In3Al2B3P8 (space group P222), +2% biaxial strain in the (010) plane by M08-HX => calculated lowest direct band-gap energy E_dir 3.359 eV
platinum palladium sulfide (Pt₅PdS₁₂) (space group No. 12) by HSE06+D3(BJ) => calculated lowest direct band-gap energy E_dir 1.377 eV
Se₂S (space group No. 1), -1.2% biaxial strain in the (001) plane by HSE06+D3 => calculated lowest direct band-gap energy E_dir 2.435 eV, E(ε) − E(0) 0.420 meV atom⁻¹, average in-plane normal stress (+ tensile, − compressive) -0.104 GPa
SnLa₂N₂Se₂ (space group No. 139) by HSE06 => calculated lowest direct band-gap energy E_dir 1.249 eV
mixed-valence perovskite AuCsBr₃, -0.8% biaxial strain in the (001) plane by revTPSS => calculated lowest direct band-gap energy E_dir 0.540 eV [lab value: unstrained AuCsBr3 (distorted perovskite, I4/mmm): optical gap = 1.6 eV (optical reflectivity)]
ordered MgSn₀.₇₅Ge₀.₂₅As₂ (space group No. 1), +2% uniaxial strain along [001] by LC-ωPBE => calculated lowest direct band-gap energy E_dir 5.758 eV
ordered Ge₀.₅Si₀.₅O₂ (space group No. 109), -3% biaxial strain in the (001) plane by PBEsol => calculated lowest direct band-gap energy E_dir 3.409 eV
barium tetragermanate (space group No. 150), +1.6% biaxial strain in the (11-20) plane, other dimensions held by PBEsol => calculated lowest direct band-gap energy E_dir 3.120 eV
FeSi-type RuGe by r2SCAN => calculated lowest direct band-gap energy E_dir 0.291 eV [lab value: band gap = 0.15 eV (B20 cubic, ceramic, electrical resistivity)]
copper indium bromide (CuInBr₄) (space group No. 82) by r2SCAN-L (remark: doubtful: it relaxed to a cell whose proportions differ from the given one's by over 8%) => calculated lowest direct band-gap energy E_dir 1.238 eV
zirconium tin telluride (ZrSnTe₄) (space group No. 36) by HSE06+D3 => calculated lowest direct band-gap energy E_dir 0.800 eV
magnesium indium aluminum selenide (MgInAlSe₄) (space group No. 82) by LAK => calculated lowest direct band-gap energy E_dir 2.838 eV
Mg-Zr-Rh-In compound MgZrRhIn (space group No. 216) by r2SCAN => calculated lowest direct band-gap energy E_dir 1.354 eV
silver sodium chloride (AgNa₂Cl₃) (space group No. 164), on the lattice of KNa2Cl3 by PBEsol0 => calculated lowest direct band-gap energy E_dir 4.739 eV
ordered In₀.₄Al₀.₆As₀.₈P₀.₂ (space group No. 119) by B1WC => calculated lowest direct band-gap energy E_dir 1.784 eV
yttrium copper selenide (Y₃CuSe₆) (space group No. 2), +3% uniaxial strain along [001] by HISS (remark: doubtful) => calculated lowest direct band-gap energy E_dir 0.641 eV
ordered Cd₀.₅Hg₀.₅S₀.₂₅Te₀.₇₅ (space group No. 156) by HSE06 => calculated lowest direct band-gap energy E_dir 0.239 eV
TiPt2Se5Te (space group Cm), on the lattice of ZrPt2Se5Te by r2SCANh => calculated lowest direct band-gap energy E_dir 0.868 eV
lutetium gallium oxide (LuGaO₃) (space group No. 12) by HSE06@PBE => calculated lowest direct band-gap energy E_dir 5.100 eV
yttrium sesquisulfide (space group No. 70), +2% biaxial strain in the (001) plane, other dimensions held by r2SCAN => calculated lowest direct band-gap energy E_dir 2.358 eV [lab value: unstrained Y2S3 (monoclinic, P21/m): band gap = 2.58 eV]
aluminum hafnium niobium oxide (AlHf₂NbO₈) (space group No. 119), -1.6% biaxial strain in the (001) plane by DD-RSH-CAM => calculated lowest direct band-gap energy E_dir 5.194 eV, median optical transition energy 11.39 eV
C₃H₉ISn (space group No. 11) by HSE06+D3(BJ) => calculated lowest direct band-gap energy E_dir 5.148 eV
CdC₂N₂S₂ (space group No. 15) by PBEsol => calculated lowest direct band-gap energy E_dir 2.496 eV
ordered Pb₂SnS₁.₅Se₁.₅ (space group No. 8), -0.5% biaxial strain in the (100) plane by HSE06 => calculated lowest direct band-gap energy E_dir 0.585 eV, E(ε) − E(0) 0.276 meV atom⁻¹, average in-plane normal stress (+ tensile, − compressive) -0.299 GPa
ordered MgSe₀.₁₂₅Te₀.₈₇₅ (space group No. 42), +1.5% biaxial strain in the (100) plane by HSE06 => calculated lowest direct band-gap energy E_dir 2.964 eV, mh* (harmonic average over directions) 0.679 m_e, E(ε) − E(0) 2.924 meV atom⁻¹, average in-plane normal stress (+ tensile, − compressive) 0.969 GPa
C₆H₉FO₄ (space group No. 19), at 6 GPa by evGW@r2SCAN => calculated lowest direct band-gap energy E_dir 8.458 eV
strontium molybdenum sulfide (SrMoS₄) (space group No. 141), +4.5% biaxial strain in the (001) plane, other dimensions held by GLLB-SC => calculated lowest direct band-gap energy E_dir 2.439 eV
Ag₅PO₄F₂ (space group No. 38), +3% uniaxial strain along [100] by B3LYP => calculated lowest direct band-gap energy E_dir 2.289 eV
barium cadmium arsenide (Ba₂CdAs₂) (space group No. 72), +4.5% shear strain between [001] and [010] by HSE06 => calculated lowest direct band-gap energy E_dir 1.491 eV, E(ε) − E(0) 3.310 meV atom⁻¹, shearing stress 0.715 GPa
Ga₄GeO₄ (space group No. 36) by r2SCAN => calculated lowest direct band-gap energy E_dir 2.243 eV
Cd3ZnSSe3 (space group P3m1), +1.5% uniaxial strain along [1-100], other dimensions held by HSE06 => calculated lowest direct band-gap energy E_dir 1.527 eV, E(ε) − E(0) 1.037 meV atom⁻¹, uniaxial normal stress (compression negative) 1.086 GPa
carbon ditelluride (space group No. 60) by DD-r2SCANH => calculated lowest direct band-gap energy E_dir 2.004 eV